{"formula": "C8H6Br4", "sg": "P-1", "xc": "r2SCAN+D3(BJ)", "volume [Å³/atom]": 14.6, "lab value": "volume 14.70 Å³/atom (100 K, diffraction)"}
{"formula": "Ag2CdSnTe4", "sg": "I-42m", "case": "uniaxial [001] strain of -2%", "xc": "PET-OMat-S (machine-learned potential)", "volume [Å³/atom]": 34.8}
{"formula": "C6H6IP", "sg": "P21/m", "case": "-2.4% uniaxial strain along [010]", "xc": "rVV10", "volume [Å³/atom]": 12.8}
{"formula": "RbZn4As3", "sg": "P4/mmm", "case": "biaxial ε_∥ = +1%, (001) plane", "xc": "PBEsol", "volume [Å³/atom]": 22.1, "lab value": "unstrained RbZn4As3 (P4/mmm): volume 22.52 Å³/atom (200 K, diffraction)"}
{"formula": "Fe2AlB2", "sg": "Cmmm", "xc": "CHGNet 0.3.0 (machine-learned potential)", "volume [Å³/atom]": 9.1, "lab value": "volume 9.28 Å³/atom (diffraction)"}
{"formula": "Hf3WS6Se2", "sg": "C2/m", "xc": "rev-vdW-DF2", "volume [Å³/atom]": 21.4}
{"formula": "ScAl2BN4", "sg": "P2/m", "xc": "PET-OMat-S (machine-learned potential)", "volume [Å³/atom]": 8.9}
{"formula": "MnSi", "sg": "Pm-3m", "xc": "LDA", "volume [Å³/atom]": 10.4, "lab value": "MnSi (P213): volume 11.82 Å³/atom (diffraction)"}
{"formula": "VWZn", "sg": "P3m1", "case": "biaxial ε_∥ = -1%, (11-20) plane", "xc": "SevenNet-0 (machine-learned potential)", "volume [Å³/atom]": 14.5}
{"formula": "NbAu2", "sg": "P6/mmm", "case": "biaxial ε_∥ = +1%, (0001) plane", "xc": "PBEsol", "volume [Å³/atom]": 17.1, "lab value": "unstrained NbAu2 (P6/mmm): volume 16.89 Å³/atom (diffraction)"}
{"formula": "TiPt2S2Se4", "sg": "P3m1", "case": "at a pressure of 1 GPa", "xc": "HSE06+D3(BJ)", "volume [Å³/atom]": 18.8}
{"formula": "C2H4Sb4", "sg": "P2_1/c", "xc": "r2SCAN+D3(BJ)", "volume [Å³/atom]": 17.9}